Computed values

We ran r²SCAN+rVV10 on the sodium lead sulfide Na$_2$PbS$_2$ [P-3m1] and found that its ρ is 4.38 g/cc, its energy above the convex hull of competing phases is 28 meV atom⁻¹ and its cohesive energy is 3.31 eV atom⁻¹.

When the lead palladium fluoride PbPdF$_4$ [I4/mcm] is calculated with HSE, the calculated smallest direct band-gap energy E$_g$,dir is 3.38 eV.

We ran r²SCAN on Ga1 Na1 Te2 [I-42d, no. 122] and found that its cell volume per atom is 33.9 Å^3/atom.

When ScP$_3$O$_9$ (scandium metaphosphate) [R3] is calculated with r²SCAN, the formation energy per atom is -2.67 eV atom⁻¹.

We ran r²SCAN on the Th-Au-Sn compound ThAuSn [P6$_3$mc] and found that its calculated VBM–CBM gap is 0.00 eV.

When SmHfN2Cl [P3m1] is calculated with r²SCAN, the formation energy per atom is -2.02 eV atom⁻¹.

We ran DD-RSH-CAM with spin-orbit coupling on B1 sodium bromide and found that its calculated VBM–CBM gap is 7.25 eV. Measurements on it find a band gap of 7.5 eV (NaCl structure).

When HfO(ClO$_2$)$_2$ [C222$_1$] is calculated with r²SCAN, the ρ is 3.86 g/cc, the energy above the convex hull of competing phases is 340 meV atom⁻¹ and the cohesive energy is 4.02 eV atom⁻¹.

We ran r²SCAN+rVV10 on HgCdSiTe$_4$ [I-4] and found that its cell volume per atom is 32.1 Å^3/atom.

We ran PBEsol, at 300 K with vibrations on the Zr-Fe-Al compound Zr$_6$FeAl$_2$ [P-62m] and found that its mean atomic volume at T = 300 K from the PBEsol functional with lattice vibrations is 19.67 Å^3/atom. In the lab, Zr6FeAl2 (P-62m) shows a volume of 20.29 Å³/atom (diffraction).

We ran r²SCAN on the calcium lutetium nickel germanide CaLuNi$_2$Ge$_4$ [Amm2] and found that its photon-energy span of the hyperbolic band is 0.00 eV, its chroma C* is 2, its L* is 72, its red–green coordinate a* is -1, its yellowness (b*) is 2 and its lowest plasma energy E$_p$ over electric-field directions is 3.62 eV.

When Ca$_3$N$_2$H$_4$ [R-3m] is calculated with r²SCAN+rVV10, the ρ is 2.40 g/cc and the cohesive energy is 3.68 eV atom⁻¹.

When NaAlSiS$_4$ [I-4] is calculated with r²SCAN, the modulus of rigidity (G) is 15.9 GPa and the E is 40.5 GPa.

We ran r²SCAN+rVV10 on CaGeSe$_2$ [Pm] and found that its formation energy per atom is -1.25 eV atom⁻¹.

We ran r²SCAN+rVV10, from the optical spectrum on the barium cadmium telluride Ba$_2$CdTe [Fm-3m] and found that its intraband plasma frequency is 3.68 eV.

When Cs$_2$SeCl$_6$ (cesium hexachloroselenate) [Fm-3m] is calculated with HSE, the calculated smallest direct band-gap energy E$_g$,dir is 3.50 eV.

We ran r²SCAN+rVV10 on the rubidium indium arsenide Rb$_3$InAs$_2$ [R-3m] and found that its magnetic moment is 0.00 μB/atom.

When GaSiSe$_3$ [R-3] is calculated with derived from a calculation of effective masses (r²SCAN on HSE06+D3's structure, without spin-orbit coupling), the r2SCAN hole effective mass averaged in the layer plane is 0.80 mₑ.

We ran r²SCAN+rVV10 on Na$_2$ZrCl$_6$ (sodium hexachlorozirconate) [P2$_1$/c] and found that its cell volume per atom is 24.4 Å^3/atom.

We ran r²SCAN on the potassium copper fluoride KCuF$_2$ [I-42m] and found that its cell volume per atom is 16.1 Å^3/atom.

When antiperovskite Sc$_3$AlC is calculated with r²SCAN, the minimum plasma energy ħω_p over all directions is 0.88 eV, the largest principal plasma frequency is 0.88 eV, the rms Fermi velocity is 2.45 10⁵ m/s, the ρλ figure of merit is 163.2 10⁻¹⁶ Ω m², the best-axis resistivity scaling figure of merit ρ$_0$ × λ is 163.2 10⁻¹⁶ Ω m² and the ρλ figure of merit along the least favorable axis is 163.2 10⁻¹⁶ Ω m².

We ran r²SCAN+rVV10 on the potassium lithium palladium antimonide KLiPdSb$_2$ [Cmcm] and found that its static dielectric constant ε$_0$ is 29.5.

We ran r²SCAN on PbSn$_2$GeS$_4$ [Cm] and found that its calculated VBM–CBM gap is 0.88 eV.

We ran r²SCAN+rVV10 on PbC$_4$O$_4$ (lead squarate) [C2/m] and found that its calculated VBM–CBM gap is 1.41 eV.